DFT results

Calculations on Mn3Al2Si3O12 (Ia-3d, #230) with vdW-DF-cx yield a μ_spin(Mn) of 4.24 μ_B.
Calculations on Pb2MnO4 (P-421c) with vdW-DF-cx yield a μ_spin(Mn) of 2.32 μ_B.
In experiments on BiMnO3 (monoclinic perovskite, C2), the ordered moment is 3.2 μB (for Mn, 20 K, neutron powder diffraction). With revPBE, we obtain for monoclinic perovskite bismuth manganite (C2/c, #15) a μ_spin(Mn) of 3.38 μ_B.
Calculations on Mn2Al3Si3O11(OH)3 (P21/m, #11) with HSE06+D3 (remark: D3 may have made this false) yield a μ_spin(Mn) of 4.26 μ_B.
As measured, MnCr2S4 (Fd-3m) has an ordered moment of 4.7 μB (powder, for Mn, 4.2 K, neutron diffraction) and an ordered moment of 3 μB (powder, for Cr, 4.2 K, neutron diffraction). With rVV10, we obtain for spinel manganese thiochromite a μ_spin(Mn) of 3.81 μ_B and a μ_spin(Cr) of 2.50 μ_B.
In the lab, TbMnO3 (Pnma) shows an ordered moment of 3.9 μB (single crystal, for Mn, 15 K, neutron diffraction). With PBE+U, we obtain for terbium manganite (Pnma, #62) (remark: 4f moments left out) a μ_spin(Mn) of 3.39 μ_B.
Experimentally, MnI2 (P-3m1) has an ordered moment of 4.6 μB (CdI2 type, for Mn, helimagnetic phase). Calculations on manganese diiodide (P-3m1, #164) with HSE06+D3 (remark: D3 may have made this false) yield a μ_spin(Mn) of 4.58 μ_B.
Experiment gives MnF2 (P42/mnm) an ordered moment of 5 μB (rutile, for Mn). Calculations on rutile-type manganese difluoride with BLYP yield a μ_spin(Mn) of 4.18 μ_B.